Calculated properties

formula & symmetry & theory & result & measured \\
\hline
TiFeLiO4 & P4122 & r2SCAN+U & net moment 0.00 μB per atom & TiFeLiO4 (spinel, Fd-3m): saturation moment per atom = 0.02 μB (quenched from 1000 °C) \\
IrLaH6 & R-3m & hybrid DFT (HSE06) & calculated least direct gap 3.30 eV; calculated band gap with spin-orbit coupling 3.13 eV & - \\
L12 Zn3Mn & - & DFT (r2SCAN) & shear modulus 60 GPa; Young's modulus 148 GPa & - \\
PbS & Pm-3m & r2SCANh & net moment 0.00 μB per atom & - \\
InIBr2 & C2/m & optB86b-vdW & energy of formation -0.63 eV per atom & - \\
HfZnTeO6 & P312 & r2SCANh & energy of formation -2.11 eV per atom & - \\
InTl2Au3 & P63/mmc & DFT (r2SCAN) & net moment 0.00 μB per atom & - \\
LiWS2 & P-1 & DFT (r2SCAN) & volume 15.6 Å³ per atom & - \\
Mn3Li5N4 & P-42m & DFT (r2SCAN) & volume 9.6 Å³ per atom & - \\
CuMgCa & Pnma & DFT (r2SCAN) & density 3.13 g/cm³; energy above competing phases 17 meV/atom; cohesive energy 2.67 eV/atom; states at Fermi level 0.49 per eV per atom & - \\
PbTi2O6 & P-31m & r2SCANh & net moment 0.00 μB per atom & - \\
Fe24Lu2C & P4/mmm & DFT (r2SCAN) & density 8.28 g/cm³; energy above competing phases 50 meV/atom; cohesive energy 4.75 eV/atom; states at Fermi level 0.50 per eV per atom & - \\
VCr3O6 & R3 & r2SCAN+U & energy of formation -2.40 eV per atom & - \\
MoF3 & R-3c & DFT-PBE & density 3.98 g/cm³; energy above competing phases 12 meV/atom; cohesive energy 4.67 eV/atom & density = 4.64 g/cm³ \\
NaBO2 & P21/c & DFT (r2SCAN) & volume 10.3 Å³ per atom & NaBO2 (R-3c): volume = 11.08 Å³/atom (diffraction) \\
hexagonal perovskite NiRbCl3 & - & r2SCAN+rVV10 & shear modulus 10 GPa; Young's modulus 25 GPa & - \\
Mn2SbN3 & Cmc21 & r2SCAN+rVV10 & density 5.63 g/cm³; energy above competing phases 300 meV/atom; cohesive energy 4.17 eV/atom & - \\
FeBiLaNaO6 & P21 & r2SCAN+U & density 6.77 g/cm³ & - \\
Zn2InGaO5 & P63/mmc & DFT (r2SCAN) & energy of formation -1.82 eV per atom & - \\
CaCd2Sb2 & P-3m1 & hybrid DFT (HSE06) & calculated least direct gap 0.87 eV & - \\
MnCoO2 & P21/c & r2SCAN+U & net moment 0.00 μB per atom & - \\
NaCl-type ScAs & - & DFT-PBE & density 4.83 g/cm³; energy above competing phases -403 meV/atom; cohesive energy 4.93 eV/atom; states at Fermi level 0.14 per eV per atom & cohesive energy = 945 kJ/mol (heats of formation) \\
RhYP & P-62m & DFT (r2SCAN) & energy of formation -1.33 eV per atom & - \\
NaLiH2S2O8 & P1 & DD-r2SCANH & excess of the least direct gap over the band gap by DD-r2SCANH 0.22 eV & - \\